First-principles data

According to PET-MAD-S 1.6 (machine-learned potential), delta2-molybdenum mononitride has a V/N of 10.0 Å³ per atom. In the lab, MoN (P63mc) shows a volume of 10.01 Å³/atom (diffraction).

According to MACE-MPA-0+D3(BJ) (machine-learned potential), In₂GaAlO₆ (Cm) has a V/N of 11.8 Å³ per atom.

At the DFT-PBE level, BaHg (Pm3̄m) shows a V/N of 37.6 Å³ per atom.

At the rigid-ion Morse (force field) level, Li₂CoTiO₄ (P1) (ordered variant in P1) (remark: not the ground state) shows a V/N of 9.2 Å³ per atom.

At the DFT-PBEsol level, Mg₂GeSiO₆ (R3) shows a V/N of 9.3 Å³ per atom.

At the GFN1-xTB (tight binding) level, Co2Ni2GeSi3 (Pm) (-1% uniaxial strain along [001]) shows a V/N of 12.9 Å³ per atom.

At the MACE-MPA-0 (machine-learned potential) level, ZrPt₃Si₂Ge₂ (Pm) shows a V/N of 17.1 Å³ per atom.

At the SevenNet-l3i5 (machine-learned potential) level, ScYO₃ (P3m1) shows a V/N of 12.7 Å³ per atom.

At the rev-vdW-DF2 level, gallium nitride (GaN) (P6₃/mmc) shows a V/N of 15.8 Å³ per atom. Measurements on GaN (P63mc) find a volume of 11.52 Å³/atom (diffraction).

At the PET-OMat-S+D3(BJ) (machine-learned potential) level, tin disulfide (SnS₂) (Fd3̄m) (uniaxial strain ε = -1.6% along [111]) shows a V/N of 22.8 Å³ per atom.

At the rigid-ion Morse (force field) level, rhombohedral BaTiO3 (R3m) (-1.5% biaxial strain in the (0001) plane) (remark: doubtful) shows a V/N of 12.5 Å³ per atom. Experiment gives unstrained BaTiO3 (R3m) a volume of 12.84 Å³/atom (diffraction).

According to DFT-PBEsol, Hf₂Ta₃C₅ (R3̄m) ((0001) biaxial strain, ε = +1%) has a V/N of 11.6 Å³ per atom.

According to PET-OMat-S (machine-learned potential), tin carbide (SnC) (P6₃mc) (P = 8 GPa) has a V/N of 15.5 Å³ per atom.

At the DFT-PBEsol level, Ti₂WCu₃ (P3m1) (P = 15 GPa) shows a V/N of 12.9 Å³ per atom.

At the DFT-PBEsol level, tausonite (strontium titanate) ((001) biaxial strain, ε = +1%) shows a V/N of 12.0 Å³ per atom. Experiment gives unstrained SrTiO3 (Pm-3m) a volume of 11.85 Å³/atom (diffraction).

At the DFT-PBE level, Cd₃ZnSe₄ (P2₁) (uniaxial strain ε = +1% along [001]) shows a V/N of 27.9 Å³ per atom.

At the PET-MAD-S 1.6 (machine-learned potential) level, β-quartz silica (uniaxial strain ε = +3% along [0001]) shows a V/N of 13.7 Å³ per atom. Measurements on unstrained SiO2 (P6222) find a volume of 13.23 Å³/atom (diffraction).

At the PBE+D3(BJ) level, WReS₄ (P6̄m2) shows a V/N of 17.1 Å³ per atom.

According to DFT-PBEsol, NbWIr₆ (P6̄m2) (uniaxial strain ε = -1% along [0001]) has a V/N of 14.4 Å³ per atom.

According to PET-MAD-S 1.6 (machine-learned potential), In₂GaPSb₂ (C2/m) has a V/N of 26.0 Å³ per atom.

According to WC, CdZnSiO4 (Imma) has a V/N of 11.0 Å³ per atom.

According to PET-OMat-S (machine-learned potential), Al6P5As (P-4m2) has a V/N of 21.3 Å³ per atom.

According to DFT-PBE, Ge₂STe (Pm) has a V/N of 26.0 Å³ per atom.

At the DFT-PBEsol level, Hf3Ge3N8 (R-3m) shows a V/N of 11.6 Å³ per atom.